Calculated properties

compound  space group  system  functional  remark  result  measured
bare Ru(0001)  -  reaction Ru(dmbd)(CO)3 → Ru(dmbd)(CO)2* + CO* (Ru(dmbd)(CO)3 = tricarbonyl(2,3-dimethylbutadiene)ruthenium) at a full inhibitor layer of bis(dimethylamino)dimethylsilane (bound by SiMe2(NMe2)2 → SiC6H17N2* + ½ H2; 1.9 per nm²), 1.57 nm² cell, gas at 10 Pa  transition-state theory on optB88-vdW//r2SCAN+rVV10  not checked against measurements; from a constrained structure, not a true saddle; the inhibitors move aside, over an unknown barrier; the top may be a constrained point on the way into the layer; with estimated vibrations  log10(net TOF / s⁻¹) at 150 °C, without competing reactions -11.2; log10(net TOF / s⁻¹) at 250 °C, without competing reactions -9.5; log10(net TOF / s⁻¹) at 350 °C, without competing reactions -8.4  -
B + Ag system (two neutral atoms in free space)  -  lowest state found, impact parameter b = 0, vs. Ecm  scalar-relativistic ωB97M-V  not checked against measurements  turning-point distance for a collision energy of 1 eV 1.534 Å; turning-point distance for a collision energy of 3 eV 1.429 Å; turning-point distance for a collision energy of 10 eV 1.238 Å; turning-point distance for a collision energy of 30 eV 1.026 Å; turning-point distance for a collision energy of 100 eV 0.797 Å; turning-point distance for a collision energy of 300 eV 0.598 Å  -
Nb at the Σ7 (321)[-111] symmetric tilt grain boundary in bcc Mo  -  area per solute atom of 0.93 nm²  DFT (PBEsol)  the same calculation in r2SCAN missed its lab check  segregation energy at the most stable site, relative to a substitutional site in bulk Mo (negative = favorable segregation) -0.26 eV  -
perovskite CaTiO3 with 4 Sn for Ti in 8 formula units  -  one quasi-random cell, stress-free, space group P1, pseudocubic axes a ≤ b ≤ c  DFT (PBEsol)  not checked against measurements; the cell is polar, so this may be a frozen ferroelectric's response; includes local shifts around the defects  formal-charge ionic polarization 6.2 μC/cm2  -
wurtzite AlN with Zn on 8.33% of the cation sites and Hf on 8.33% of the cation sites  -  (0001) film at -3% biaxial strain, one quasi-random Al40Zn4Hf4N48 cell  r2SCAN+rVV10  not checked against measurements  lattice constant a 3.067 Å; c-axis lattice constant 5.110 Å  -
non-crystalline In-Zn oxide of metal composition In:Zn = 1:3  -  H atom (neighbours Zn at 1.64 Å (which has 3 O), Zn at 1.65 Å (3 O); nearest O at 2.65 and 2.74 Å; H at 2.18 Å) at an O vacancy holding two H (charge 0; as two H on metals; the missing O was bonded to 1 In and 3 Zn; nearest metals Zn at 2.1 Å, Zn at 2.1 Å, Zn at 2.3 Å, In at 2.3 Å and Zn at 3.2 Å)  LAK on r2SCAN geometries  such values missed their lab check, which had only other elements; a learned potential made the glass  quadrupolar coupling C_Q(²H) 0.076 MHz; electric field gradient asymmetry parameter 0.35  -
the (31-42) twin boundary in hcp Os  -  -  PBEsol + spin-orbit coupling + Landauer transport  the same calculation in r2SCAN missed its lab check  area-normalized resistance 1.38 fΩ m²; average electron reflection coefficient 62.3 %; Landauer G/A 0.4511 ×10¹⁵ S/m²  -
SrTl  Pm-3m  DFT-r2SCAN optimised crystal structure  LAK  -  average Fermi velocity 9.50 ×10⁵ m/s  -
the aqueous cleavage of the Zn-O bond of Zn(OH)(H2O)2-OZn(OH)(H2O)2 (a cluster model of an oxide of In, Ga, Zn or Sn, such as IGZO or ITO) by water  -  3 further explicit waters, in pure water, hydrolysis  LC-ωPBE-D3(BJ)/SMD//B3LYP-D4  this method missed its lab check; includes the metal's uptake of water; the metal may hold too few waters; forms with a further bridge, which can be much lower, were left out  Gibbs free energy of the reactant complex relative to the separated reactants at 25 °C -10.5 kJ mol⁻¹; ΔG(separated reactants → TS) at 25 °C for Zn–O rupture 28.5 kJ mol⁻¹; Gibbs energy ΔG of the post-reactive complex relative to the reactants at infinite separation (25 °C) -0.1 kJ mol⁻¹  -
surface reaction AlHF_ads → AlH_ads + F_ads on CoAl(110), Al/Co termination  -  -  r2SCAN+rVV10//rev-vdW-DF2  the same calculation in rev-vdW-DF2 missed its lab check; the slab's lower magnetic state isn't used  Ea from the adsorbed reactant 1.65 eV  -
InGaZnO₄  P2/m  antisite Zn on the Ga sublattice complexed with a Li-for-Zn substitution (Zn_Ga–Li_Zn), ordered-cation model, ground-state structure for each q  DD-r2SCAN  not checked against measurements  defect relaxation volume for q = 0 5.1 Å³; slope of the defect formation energy versus biaxial strain in the (001) plane (tensile positive) for charge state 0 -80 meV/%; ∂E_form/∂ε for [100] uniaxial loading with free lateral relaxation, tensile strain positive, charge 0 -61 meV/%  -
α-cristobalite SiO₂(101) surface with 4.9 single silanols/nm²  -  etch step (*O)3HfF + HF(g) + H2O(g) → (*O)2HfF2···*OH + H2O(g) (HF adding across the Hf-O back bond, with H2O as the proton's relay; Hf in place of the reacting Si atom), 1.63 nm² slab model  HSE06-D3(BJ)//r2SCAN+rVV10  not checked against measurements; a better way to the gas may need less  energy required to desorb the volatile reaction product 0.82 eV  -
vapor-phase conversion of WF₆ and BH₃ into WHF₅ and BH₂F by exchange of ligands  -  -  ωB97M-V//ωB97X-D3(BJ) (ωB97X-V for some structures)  -  Eckart tunneling coefficient of the highest-lying transition state at 100 °C 1; Eckart tunneling coefficient of the highest-lying transition state at 200 °C 1; Eckart tunneling coefficient of the highest-lying transition state at 300 °C 1; Eckart tunneling coefficient of the highest-lying transition state at 400 °C 1  -
GaN  -  N monovacancy complexed with a Fe-for-Ga substitution (V_N–Fe_Ga), charge 0, spin 2, about Cs symmetry, nucleus: Ga with 3 N at 1.94 Å, 3.08 Å from the atom with the most spin  PBEsol on HSE06 geometries  -  e²qQ/h for ⁶⁹Ga 40.6 MHz; N↑ − N↓ in the atom's Voronoi cell 0.021 electrons  -
gas-phase reaction Sn(dmae)2 → Sn(dmae) + dmae  -  dmae: 2-dimethylaminoethoxo  ωB97M(2)//PBE0-D3(BJ)  not checked against measurements  bond dissociation enthalpy, ΔH_298 402.7 kJ mol⁻¹  -
CoSi₂  Fm-3m  Ti diffusing by the vacancy mechanism, substituting for Co, as a complex with a vacant Co site  DFT (r2SCAN)  -  net Bader charge of the Ti atom in the transition state 1.26 e; μ(Ti) at the transition state 0.0 Bohr magnetons; relaxation volume ΔV_rel at the transition state 11.8 Å³; shortest Ti–Si separation in the transition-state geometry 2.45 Å; shortest Ti–Co separation in the transition-state geometry 2.56 Å  -
beta-Si₃N₄  -  Cd-for-Si substitution (Cd_Si), charge state -2  DFT (r2SCAN)  such values missed their lab check; the frozen core may make Si's shifts 10 to 20% too large  mean Si 2p BE shift vs. defect-free bulk in the initial-state approximation (2 atoms 3.0 Å from the defect centre, lower-valued of 2 groups at this distance) -1.48 eV; Si 2p BE(defective) − BE(pristine), initial state only, single atom, higher-valued of 2 kinds of site at 3.0 Å from the defect centre -1.40 eV; initial-state Si 2p core-level binding-energy shift relative to the perfect crystal, averaged over 2 atoms 3.1 Å from the defect center -1.39 eV; initial-state Si 2p core-level binding-energy shift relative to the perfect crystal, averaged over 3 atoms 3.2 Å from the defect center -1.46 eV  -
gas-phase ion-pair formation e⁻ + BBr3(OMe2) → BBr3⁻ + Me2O⁺ + e⁻  -  -  r2SCAN-D4//ωB97X-D3(BJ)  not checked against measurements  thermodynamic threshold (T = 0 K) 8.92 eV  -
surface reaction Ir(cyclo[CCHCHCHCH])(C₂H₄)₂_ads → Ir(C₂H₄)₂_ads + cyclo[CCHCHCHCH]_ads on Ir(111)  -  -  rev-vdW-DF2  the saddle has no imaginary mode on a rigid slab; the saddle is mainly another motion than the bond's breaking  Ir-C bond length in the transition state (breaking bond) 3.17 Å; Q_ads^TS (Bader, net) 0.02 e; zero-point vibrational energy correction to the forward reaction barrier -0.06 eV  -
NH₂* + O* → NH* + OH* on Rh(111)  -  -  harmonic transition-state theory on optB88-vdW//rev-vdW-DF2  the same calculation in rev-vdW-DF2 missed its lab check on barriers  log10 k_fwd (s⁻¹ per site, unit coverages) at 200 °C 1.2; log10 k_fwd (s⁻¹ per site, unit coverages) at 300 °C 3.3; log10 k_fwd (s⁻¹ per site, unit coverages) at 400 °C 4.7; 300 °C reverse rate constant per site at unit coverages, log10(k/s⁻¹) 3.0  -
hexagonal BN  -  Li-for-B substitution (Li_B)  DD-RSH-CAM  -  q_max (stable charge states) 0.00 e; lower limit of the stable charge states -2 e  -
bare (001) face of silicon in its (2×1) phase  -  reaction GeH3SiH3(g) → GeH2SiH3* + H* (dissociative adsorption) at the two atoms of one dimer (bare Si and bare Si), lateral cell size 2.36 nm²  r2SCAN+rVV10  -  equilibrium length of the product's newly created Ge-Si bond 2.38 Å; equilibrium length of the product's newly created H-Si bond 1.49 Å  -
He + Cd system (two neutral atoms in free space)  -  ΔE = E_pair − ΣE_atom, lowest electronic state identified  scalar-relativistic ωB97M-V  not checked against measurements  interaction potential at an internuclear distance of 0.07 Å 11192.5 eV; interaction potential at an internuclear distance of 0.1 Å 6494.6 eV; interaction potential at an internuclear distance of 0.125 Å 4480.3 eV; interaction potential at an internuclear distance of 0.15 Å 3254.8 eV; interaction potential at an internuclear distance of 0.2 Å 1927.3 eV; interaction potential at an internuclear distance of 0.25 Å 1253.6 eV  -
Heusler ScCu₂In  Fm-3m  -  DFT (r2SCAN)  -  a 6.3628 Å  a = 6.362 Å (diffraction)
Cu(CHN₄)(H₂O)₄⁺ (aq)  -  square pyramidal, doublet, ligand bound by 1 ring N; ligand, in any protonation state: tetrazolate  B3LYP-D4/C-PCM with 12 explicit outer waters  -  average Cu–N bond distance to the ligand ring 2.007 Å; average Cu–Ow bond distance 2.080 Å; H-bond count with outer waters (solute as donor) 7; number of H-bonds accepted by the solute from the outer waters 4  -
gaseous AlMe(CF3)  -  name: methyl(trifluoromethyl)aluminium  binary-encounter-Bethe (BEB) theory on Hartree-Fock orbitals with an ωB97M-V threshold  not checked against measurements  total electron-impact ionization cross section Q_ion(8 eV) 0.00121 Å²; total electron-impact ionization cross section Q_ion(10 eV) 0.329 Å²; total electron-impact ionization cross section Q_ion(12 eV) 0.647 Å²; total electron-impact ionization cross section Q_ion(15 eV) 1.25 Å²; total electron-impact ionization cross section Q_ion(20 eV) 2.87 Å²; total electron-impact ionization cross section Q_ion(30 eV) 5.90 Å²  -
the aqueous cleavage of the Si-N bond of Si(OSiH3)2(NH2)-NHSiH3 (a cluster model of silicon oxynitride) by F⁻  -  3 further explicit waters, etchant at 1 mol/L, associative path  LC-ωPBE-D3(BJ)/SMD//B3LYP-D4  this method missed its lab check  Gibbs free energy of the reactant complex relative to the separated reactants at 25 °C 35.4 kJ mol⁻¹; G(TS1) − G(separated reactants) for Si–F formation at 25 °C 48.7 kJ mol⁻¹; relative Gibbs energy of intermediate 1 (adduct, 25 °C, separated reactants = 0) 34.2 kJ mol⁻¹; Gibbs energy ΔG of transition state 2 (transfer of hydrogen) relative to the infinitely separated reactants at 25 °C 53.5 kJ mol⁻¹; second-intermediate free energy referenced to the free reactants (adduct, 25 °C) 48.5 kJ mol⁻¹; third transition-state free energy at 25 °C for silicon–oxygen bond formation with hydrogen transfer, referenced to infinitely separated reactants 89.3 kJ mol⁻¹  -
the gas-phase protolysis ScBr3 + HCl → ScBr2Cl + HBr  -  -  collision-limit rate theory on ωB97M-V//ωB97X-D3(BJ)  this method missed its lab check on rates; no saddle was found, and the real rate may be far lower  decadic logarithm of an upper limit on the reaction rate constant in cm³ per molecule per second at 100 °C in the high-pressure limit -9.5; decadic logarithm of an upper limit on the reaction rate constant in cm³ per molecule per second at 200 °C in the high-pressure limit -9.5; decadic logarithm of an upper limit on the reaction rate constant in cm³ per molecule per second at 300 °C in the high-pressure limit -9.4; decadic logarithm of an upper limit on the reaction rate constant in cm³ per molecule per second at 400 °C in the high-pressure limit -9.4  -
the gas-phase reaction Zr(OMe)3(OiPr) → ZrH(OMe)3 + Me2CO  -  -  ωB97M-V//PBE0-D3(BJ)  not checked against measurements  molar enthalpy of reaction, Δ_rH_m, at 298 K 212.9 kJ mol⁻¹; free energy change ΔG for the reaction at 298 K, 1 bar 163 kJ mol⁻¹; free energy change ΔG for the reaction at 500 K, 1 bar 125 kJ mol⁻¹; free energy change ΔG for the reaction at 700 K, 1 bar 88 kJ mol⁻¹  -
HfCl4 adsorbed on bare rutile TiO2(110)  -  coverage 0.87 per nm², reacted: split into HfCl3 (on O and Ti) and Cl (on Ti), 1 Hf-Cl bond opened  r2SCAN+rVV10  not checked against measurements; depends on the slab's thickness; other products may be lower  reactive adsorption energy relative to the gas-phase molecule (negative = exothermic) -3.15 eV  -
D513 Ni2Al3(11-20) / 7.4 Cl atoms per nm² / D513 Ni2Al3(11-20) junction  -  bottom layer named first, in-plane close-packed directions parallel  DFT (PBEsol)  the same calculation in r2SCAN missed its lab check; an idealized interface; a lower structure may exist  lowest work of separation over all cuts 0.96 J m⁻²  -
H + Te system (two neutral atoms in free space)  -  lowest state found, impact parameter b = 0, vs. Ecm  scalar-relativistic CCSD(T)  not checked against measurements  turning-point distance for a collision energy of 1 eV 1.189 Å; turning-point distance for a collision energy of 3 eV 1.120 Å; turning-point distance for a collision energy of 10 eV 0.975 Å; turning-point distance for a collision energy of 30 eV 0.780 Å; turning-point distance for a collision energy of 100 eV 0.539 Å; turning-point distance for a collision energy of 300 eV 0.3593 Å  -